Calculated properties

At the PBE level, zinc-blende SiSn shows a formation energy of 0.18 eV/atom. According to HSE06, Bi1 Ge2 Sb1 Te5 (P1) (P1 site ordering, fraction of unlike pairs = 67%) (remark: doubtful: the k-points may have missed a band edge, or a crossing of bands) has a calculated band gap of 0.38 eV. At the PBEsol level, Nb1 S8 Ta2 V1 (Pmmm) (-2% (001) biaxial strain) shows a density of states within about 0.4 eV of the Fermi level of 0.559 states/eV per atom, a spin polarisation near the Fermi level of 7.14 %, a largest spin moment on one atom of 0.345 μB and a mean in-plane stress, positive in tension of -6.326 GPa. According to rev-vdW-DF2, h-BN (P63/mmc) (+3% biaxial strain in the (0001) plane, other dimensions held) has a calculated band gap of 3.27 eV. When unstrained BN (hexagonal, P63/mmc) is measured, the band gap is 5.9 eV (direct). At the rigid-ion Morse (force field) level, cubic BaTiO3 (Pm-3m) (started as Pm-3m) shows a volume of 12.8 Å³/atom. As measured, it has a volume of 12.86 Å³/atom (diffraction). According to PBEsol, Co1 Cu1 Ni1 (I4mm) has a density of states within about 0.2 eV of the Fermi level of 0.888 states/eV per atom, a mean Fermi velocity of 3.194 10⁵ m/s, a spin polarisation near the Fermi level of -64.23 %, a shear modulus (Hill average) of 93.01 GPa, a Young's modulus (Hill average) of 242.3 GPa and an elastic constant C11 of 365.4 GPa. According to PET-MAD-S 1.6 (machine-learned potential), B2 Nb1 Ta1 (P4/mmm) (with the lattice vectors of NbTaC2) has a bulk modulus of 275 GPa. At the PBEsol level, In1 P2 Sc1 (P4/mmm) shows a formation energy of -0.68 eV/atom. At the PBEsol level, BaSrHf2O6 (P4/mmm) shows an electron effective mass of 0.46 m_e. At the PET-OMat-S (machine-learned potential) level, Sc7AlN8 (P2/m) (remark: without LO-TO splitting) shows a highest zone-center phonon of 673 cm-1. At the BLYP level, Co1 Ni3 Sn4 (R3) shows a volume of 17.8 Å³/atom. At the SevenNet-l3i5 (machine-learned potential) level, Hf1 S8 Zr3 (P-4m2) shows a lowest optical phonon at the zone centre (negative if imaginary) of -35.78 cm⁻¹. According to HSE06@PBE, SnMgSTe (R3m) (-0.5% biaxial strain in the (0001) plane) has a calculated smallest direct gap of 1.266 eV. According to LDA, Ge4 S1 Se2 Te1 (Pm) (ε_[010] = +1.5%, uniaxial) has a hole mass (harmonic mean over directions) of 0.297 m_e. At the PBE+U level, Ba2 Mn1 O7 Sn2 (P-42_1m) shows a largest spin moment on one atom of 4.570 μB. According to SevenNet-0+D3(BJ) (machine-learned potential), 6H-ZnSe (P63mc) (started as P63mc) has a bulk modulus of 65 GPa. Experimentally, ZnSe (F-43m) has a bulk modulus of 62.5 GPa.